| Compound | Symmetry | Case | Theory | Remark | Result | measured |
|---|---|---|---|---|---|---|
| Na4Zn3HgAs4 | I-42m | - | r²SCAN+SOC | doubtful: it includes the strain energy of another functional's geometry | energy of mixing from NaZnAs and NaHgAs in the P4/nmm structure 9.637 meV/atom | - |
| KBi₄O₆I | #191 | - | PBEsol | - | mean electron effective mass 0.33 m_e | - |
| wurtzite GaP | P63mc | (11-20) surface, 7.7 Å film | rSCAN | - | calculated band gap 2.0 eV | GaP (wurtzite, P63mc): band gap = 2.13 eV (nanostructure, 4 K) |
| Zn6TeSO4 | Cm | - | MACE-MPA-0 (machine-learned potential) | - | transverse speed of sound in a polycrystal 2.355 km/s; elastic Debye temperature 316.2 K | - |
| Heusler Co2MnGa | Fm-3m | (110) surface, 6.1 Å film | PBE | - | surface energy 2.1 J/m2 | - |
| Zr3CN2 | P21/m | - | PET-OMat-S (machine-learned potential) | - | bulk modulus 230 GPa | - |
| LiNbS3 | R3c | - | PBE | - | mean electron effective mass 0.64 m_e | - |
| CaMgCl4 | C2/m | - | PBE+D3(BJ) | - | lattice constant a 13.36 Å; lattice constant b 3.836 Å; lattice constant c 6.706 Å | - |
| Ni₃In₂S₂ shandite | - | - | PBEsol | - | density of states within about 0.4 eV of the Fermi level 0.477 states/eV per atom | - |
| ZrTa₂C₃ | #59 | neutral C self-interstitial, 24-atom host supercell, chemical potentials taken from the elemental phases | r2SCAN | doubtful: it includes the strain energy of another functional's geometry | formation energy 4.3 eV | - |
| SnSSe | #186 | 2D sheet, 2-layer | r²SCAN+rVV10 | - | calculated band gap 1.1 eV | SnSSe (alloy, P-3m1): band gap = 1.59 eV (nanostructure, diffuse reflectance) |
| NiAs-type NiTe | P63/mmc | (11-20) surface, 4.0 Å film | PET-OMat-S (machine-learned potential) | - | surface energy 0.3 J/m2 | - |
| Pt₃Li₃ZnSn | #25 | - | PET-OMat-S (machine-learned potential) | - | volume 15 Å³/atom | - |
| MoSi2-type CuZr₂ | - | (001) surface, 11.0 Å thick | PBEsol | - | surface energy 2.3 J/m2 | - |
| AuAgAl | #160 | (112̄0) surface, 7.4 Å thick | LDA | - | density of states within about 0.2 eV of the Fermi level 0.314 states/eV per atom | - |
| MgZn3O4 | Pmm2 | neutral Mg vacancy, under -1% of biaxial strain in the (001) plane, 32-atom cell | PBEsol | doubtful: the moment doesn't fit the electron count, so bands are partly filled on this k-mesh | net spin moment of the cell 1.882 μB; largest spin moment on one atom 0.216 μB | - |
| beta-GaS | P63/mmc | sheet, 3 layers | LDA | - | electron affinity 4.3 eV | - |
| B2 MgAu | - | - | RPBE+D3 | doubtful: it includes the strain energy of another functional's geometry | formation energy -0.9 eV/atom | - |
| PbSiGe₂ | #160 | (112̄0) surface, 6.3 Å thick | PBEsol | - | mean distance to the nearest neighbour 2.529 Å; distance between the film's outermost nuclei 5.095 Å; shortest distance between two atoms 2.430 Å | - |
| HfTiN₂ | #164 | - | RPBE | doubtful: it includes the strain energy of another functional's geometry | formation energy -1.4 eV/atom | - |
| CrBr₃ | #148 | 2D sheet, 2-layer | LDA | - | largest spin moment on one atom 3.173 μB | - |
| Cu₂GaAlO₄ | #12 | neutral O vacancy (next to 3 Al and 1 Cu), biaxially strained by +2.4% in the (101̄0) plane, supercell of 32 atoms, pure-element chemical potentials | PBEsol | - | formation energy 5.8 eV | - |
| β-MoB₂ | #166 | (112̄0) surface, 4.5 Å thick | PBEsol | - | density of states within about 0.2 eV of the Fermi level 0.336 states/eV per atom | - |
| Ba3Ac | P63/mmc | - | r²SCAN+D3(BJ) | - | density of states within about 0.4 eV of the Fermi level 1.679 states/eV per atom | - |